ThRu₂Ga₂ [I4/mmm, No. 139]
functional: PET-OMat-S (machine-learned potential)
remark: without LO-TO splitting
highest optical phonon frequency at Γ: 269 cm⁻¹

HfZrSe₄ [C2/m, No. 12], strained +6.75% in shear between [010] and [001]
functional: PBE+D3(BJ)
nearest-neighbor distance averaged over all atoms: 2.653 angstrom
distance from zirconium to the closest atom in its first coordination shell: 2.659 angstrom
longest Zr–neighbour distance in the first coordination sphere: 2.714 angstrom

CsLaHf₂O₆ [P4/mmm, No. 123]
functional: DFT-PBE
remark: doubtful
CBM effective mass: 0.59 m0

sphalerite (zinc sulfide), uniaxial strain ∥ [110]: -1.6%
functional: DFT-r2SCAN
calculated band gap Eg: 2.70 eV
experimental value: unstrained ZnS (sphalerite, F-43m): band gap 3.6 eV

Si₂CO₆ [C2, No. 5]
functional: DFT-PBEsol
reciprocal of the direction-averaged inverse hole effective mass: 2.721 m0

Ge₆Sn₂Se₇Te [Pm, No. 6]
functional: HSE06@PBE
calculated direct gap Eg,dir: 0.575 eV

Ti₃Mo₅CN₇ [Cm, No. 8]
functional: DFT-PBE
a-axis length: 9.931 angstrom
unit cell dimension b: 5.745 angstrom
unit-cell edge length c: 5.618 angstrom
calculated density: 7.599 g/cm3
nearest-neighbor distance averaged over all atoms: 2.153 angstrom
β angle of the conventional unit cell: 90.09 °

hexabromodisilane [C2/m, No. 12]
functional: r²SCAN+D3(BJ)
a-axis length: 6.611 angstrom
unit cell dimension b: 11.43 angstrom
unit-cell edge length c: 7.470 angstrom
calculated density: 3.315 g/cm3
nearest-neighbor distance averaged over all atoms: 2.202 angstrom
β angle of the conventional unit cell: 108.0 °
experimental value: a = 6.633, b = 11.438, c = 7.507 Å (single crystal, 173 K, single-crystal X-ray diffraction, on the paper's own axes)

CsCl-type ruthenium aluminide
functional: SevenNet-0 (machine-learned potential)
polycrystalline longitudinal sound velocity: 5.697 km/s
transverse wave speed cT in a polycrystalline solid: 2.713 km/s
Debye characteristic temperature from elastic data: 380.6 K

GeSi₂C₂Sn [Imm2, No. 44]
functional: PET-OMat-S (machine-learned potential)
formation energy from the elements: 0.23 eV/atom

cadmium germanium phosphide [R3m, No. 160], +1.5% equibiaxial strain in (0001)
functional: PET-OMat-S (machine-learned potential)
average volume per atom: 24.4 A^3/atom
experimental value: unstrained CdGeP2 (I-42d): volume 22.15 Å³/atom (diffraction)

C54-titanium disilicide, at 6 GPa
functional: DFT-PBEsol
average volume per atom: 13.3 A^3/atom
experimental value: TiSi2 (Fddd) at ambient pressure: volume 14.14 Å³/atom (diffraction)

Ta₃WC₄ [R-3m, No. 166], uniaxial strain ∥ [0001]: +1%
functional: PET-MAD-S 1.6 (machine-learned potential)
energy difference ΔE with respect to the unstrained lattice: 0.840 meV per atom
σ_uniaxial (tensile > 0): 2.543 GPa

Ti₂ZrVSi₄ [Pmmm, No. 47], with the lattice vectors of Ti₂TaVSi₄
functional: DFT (LDA)
electronic density of states near the Fermi level (within about 0.2 eV): 0.562 states/eV per atom

InFeO₃ [Pm-3m, No. 221]
functional: DFT-PBE
average volume per atom: 10.9 A^3/atom
experimental value: InFeO3 (P63/mmc): volume 11.67 Å³/atom (296 K, diffraction)

SrCaHf₂O₆ [P4/mmm, No. 123]
functional: PBE+U
remark: doubtful
reciprocal of the direction-averaged inverse hole effective mass: 1.242 m0

Ni₃Al₄ [C2/m, No. 12]
functional: DFT-PBEsol
mean first-shell distance ⟨R⟩ for the Al site: 2.465 angstrom

InGaSeTe [R3m, No. 160]
functional: PET-OMat-S+D3(BJ) (machine-learned potential)
shear modulus (VRH average): 17.06 GPa
aggregate Young's modulus Y (VRH): 42.98 GPa
elastic modulus C11: 68.42 GPa
elastic modulus C12: 21.42 GPa
elastic modulus C13: 13.15 GPa
elastic modulus C33: 44.01 GPa

TeSe [P3₂21, No. 154]
functional: r²SCAN+rVV10
average volume per atom: 30.3 A^3/atom

ZrCd₂ [I4/mmm, No. 139]
functional: DFT-PBEsol
a-axis length: 3.119 angstrom
unit-cell edge length c: 12.63 angstrom
calculated density: 8.549 g/cm3
nearest-neighbor distance averaged over all atoms: 3.028 angstrom
distance from zirconium to the closest atom in its first coordination shell: 3.069 angstrom
longest Zr–neighbour distance in the first coordination sphere: 3.119 angstrom

Ga3Se2S, sheet
functional: DFT-PBE
CBM effective mass: 0.18 m0

Ti₂PtNiGe₂ [P-4m2, No. 115]
functional: DFT-PBE
formation energy from the elements: -0.76 eV/atom

Au₇Zn [P2/m, No. 10], uniaxial strain ∥ [010]: -1.5%
functional: DFT-PBEsol
average volume per atom: 16.6 A^3/atom

Pb2PTaO6 [Amm2]
functional: DFT-PBEsol
reciprocal of the direction-averaged inverse hole effective mass: 0.870 m0